## kesterite-type copper zinc tin sulphide
r2SCAN meta-GGA results
atomic volume: 20 Å3/atom
experiment: volume = 20.02 Å³/atom (293 K, diffraction)

## SrWO4 (strontium tungsten oxide) in P21/c
r2SCAN meta-GGA results
calculated band gap: 4.2 eV

## B2 S4 Sr1 in R-3
r2SCAN meta-GGA results
net magnetization: 0.0 μ_B/atom

## Ga1 Se2 in P-1
r2SCAN+D4 results
calculated band gap: 0.7 eV

## C2 Ga1 Hf4 in R-3m, (0001) face
r2SCAN meta-GGA results
remark: on (0001), next to Hf
H2O dissociated-state energy with the fragments next to each other (r2SCAN meta-GGA): -4.64 eV

## Ga7 Pt8 Sn9 in F-43m, treated as non-magnetic
r2SCAN meta-GGA results
E_form: -0.5 eV per atom

## Pd3 Y1 Zn2 in P63/mmc
r2SCAN meta-GGA results
shear modulus G: 35 GPa
E-modulus: 96 GPa

## Au3 F8 in P21/c
r2SCAN+D4 results
bulk modulus K: 29 GPa